Simulation summary

DFT-PBE run on Cr2NiO4 (Imma) finished: density = 5.227 g/cm³, mean distance to the nearest neighbour = 1.972 Å, lattice constant a = 5.873 Å, lattice constant b = 6.090 Å, lattice constant c = 8.055 Å, mean distance from the Ni site to its 4 nearest neighbours = 1.966 Å; vs experiment: Cr2NiO4 (spinel, Fd-3m): density = 5.27 g/cm³
DFT-PBEsol run on MgCu2-type Fe2Zr finished: density = 8.101 g/cm³, mean distance to the nearest neighbour = 2.591 Å, lattice constant a = 6.929 Å, mean distance from the Fe site to its 6 nearest neighbours = 2.450 Å; vs experiment: density = 7.69 g/cm³, a = 7.05 Å (C15)
DFT-PBEsol run on ScGaO3 (R32) finished: density = 5.076 g/cm³, mean distance to the nearest neighbour = 1.992 Å, lattice constant a = 5.147 Å, lattice constant c = 13.92 Å, mean distance from the Sc site to its 6 nearest neighbours = 2.107 Å
PBE+D3(BJ) run on AuGaSe2 (P3m1) finished: density = 7.599 g/cm³, mean distance to the nearest neighbour = 2.608 Å, lattice constant a = 4.062 Å, lattice constant c = 6.495 Å, mean distance from the Ga site to its 7 nearest neighbours = 2.708 Å
DFT-PBEsol run on ordered CsSrCl1.5Br1.5 (P-4m2) finished: density = 3.406 g/cm³, mean distance to the nearest neighbour = 3.094 Å, lattice constant a = 5.770 Å, lattice constant c = 11.52 Å, mean distance from the Sr site to its 6 nearest neighbours = 2.884 Å
DFT-PBE run on zinc-blende GaP (F-43m), +0.8% biaxial strain in the (001) plane finished: density = 3.975 g/cm³, mean distance to the nearest neighbour = 2.391 Å, shortest distance from P to its first shell of neighbours = 2.391 Å, longest distance from P to its first shell of neighbours = 2.391 Å, strain normal to the (001) plane = -0.677 %; vs experiment: unstrained GaP (F-43m): density = 4.13 g/cm³ (theoretical density)
DFT-PBEsol run on BiNaS2 (R-3m) finished: density = 5.242 g/cm³, mean distance to the nearest neighbour = 2.841 Å, lattice constant a = 4.013 Å, lattice constant c = 20.17 Å, mean distance from the Bi site to its 6 nearest neighbours = 2.819 Å
DFT-PBE run on CdGeSi2O7 (C2) finished: density = 4.735 g/cm³, mean distance to the nearest neighbour = 1.716 Å, lattice constant a = 6.700 Å, lattice constant b = 8.241 Å, lattice constant c = 4.587 Å, β of the conventional cell = 102.0 °
DFT (r2SCAN) run on BiBa2SbO6 (Fm-3m), +2.4% biaxial strain in the (001) plane finished: density = 7.117 g/cm³, mean distance to the nearest neighbour = 2.242 Å, shortest distance from O to its first shell of neighbours = 1.977 Å, longest distance from O to its first shell of neighbours = 2.028 Å, strain normal to the (001) plane = -1.196 %
rVV10 run on ordered Cd1.5Mg0.5CuO3 (P4mm) finished: density = 5.732 g/cm³, mean distance to the nearest neighbour = 2.117 Å, lattice constant a = 4.067 Å, lattice constant c = 10.24 Å, mean distance from the Cu site to its 4 nearest neighbours = 2.043 Å
PBE+D3(BJ) run on Ti2SeTe3 (P3m1) finished: density = 6.209 g/cm³, mean distance to the nearest neighbour = 2.698 Å, lattice constant a = 3.622 Å, lattice constant c = 13.12 Å, mean distance from the Ti site to its 6 nearest neighbours = 2.719 Å
DFT-PBEsol run on Sn2MgO3 (Cmc2_1) finished: density = 5.057 g/cm³, mean distance to the nearest neighbour = 2.060 Å, lattice constant a = 3.328 Å, lattice constant b = 21.09 Å, lattice constant c = 5.795 Å, mean distance from the Sn site to its 4 nearest neighbours = 2.334 Å
DFT (r2SCAN) run on Mg3CdZn2O6 (P3m1) finished: density = 4.555 g/cm³, mean distance to the nearest neighbour = 1.980 Å, lattice constant a = 3.275 Å, lattice constant c = 16.18 Å, mean distance from the O site to its 4 nearest neighbours = 2.015 Å
DFT-PBEsol run on Cs2FBr (P4/mmm) finished: density = 3.888 g/cm³, mean distance to the nearest neighbour = 3.389 Å, lattice constant a = 4.792 Å, lattice constant c = 6.784 Å, mean distance from the Cs site to its 6 nearest neighbours = 3.390 Å
DFT-PBE run on NiFeP (P-62m) finished: density = 7.343 g/cm³, mean distance to the nearest neighbour = 2.233 Å, lattice constant a = 5.783 Å, lattice constant c = 3.408 Å, mean distance from the Fe site to its 11 nearest neighbours = 2.542 Å
DFT-PBEsol run on Mg4AgAs3 (P-6m2) finished: density = 4.077 g/cm³, mean distance to the nearest neighbour = 2.709 Å, lattice constant a = 4.566 Å, lattice constant c = 9.696 Å, mean distance from the Ag site to its 6 nearest neighbours = 2.636 Å
DFT-PBE run on RbSbRu2O6 (P4/mmm) finished: density = 6.772 g/cm³, mean distance to the nearest neighbour = 2.118 Å, lattice constant a = 4.043 Å, lattice constant c = 7.583 Å, mean distance from the Sb site to its 12 nearest neighbours = 2.660 Å
DFT-PBEsol run on ordered CuCoP0.5As0.5 (P4mm) finished: density = 8.212 g/cm³, mean distance to the nearest neighbour = 2.244 Å, lattice constant a = 3.385 Å, lattice constant c = 6.192 Å, mean distance from the Co site to its first shell of neighbours = 2.612 Å
DFT-PBE run on zinc-blende PbTe (F-43m) finished: density = 5.636 g/cm³, mean distance to the nearest neighbour = 3.176 Å, lattice constant a = 7.335 Å, mean distance from the Pb site to its 4 nearest neighbours = 3.176 Å; vs experiment: PbTe (rock salt, Fm-3m): density = 8.2 g/cm³ (300 K)
DFT-PBE run on VCrTa3C5 (R3m) finished: density = 11.34 g/cm³, mean distance to the nearest neighbour = 2.167 Å, lattice constant a = 3.109 Å, lattice constant c = 37.06 Å, mean distance from the Cr site to its 6 nearest neighbours = 2.112 Å
r2SCAN+D3(BJ) run on HgI (P63mc) finished: density = 7.079 g/cm³, mean distance to the nearest neighbour = 2.947 Å, lattice constant a = 4.244 Å, lattice constant c = 9.849 Å, shortest distance from Hg to another atom = 2.947 Å; vs experiment: HgI (I4/mmm): density = 7.64 g/cm³
DFT-PBEsol run on YCo2Si2 (I4/mmm) finished: density = 6.146 g/cm³, mean distance to the nearest neighbour = 2.394 Å, lattice constant a = 3.833 Å, lattice constant c = 9.671 Å, mean distance from the Y site to its 16 nearest neighbours = 3.034 Å; vs experiment: a = 3.888, c = 9.734 Å (powder, X-ray diffraction)
DFT-PBEsol run on ordered ScAl0.5Ga0.5O3 (Cm) finished: density = 4.306 g/cm³, mean distance to the nearest neighbour = 1.921 Å, lattice constant a = 11.75 Å, lattice constant b = 3.051 Å, lattice constant c = 6.354 Å, β of the conventional cell = 106.8 °
DFT (r2SCAN) run on HfZr2VN4 (C2/m) finished: density = 8.559 g/cm³, mean distance to the nearest neighbour = 2.212 Å, lattice constant a = 10.46 Å, lattice constant b = 3.206 Å, lattice constant c = 5.498 Å, β of the conventional cell = 100.2 °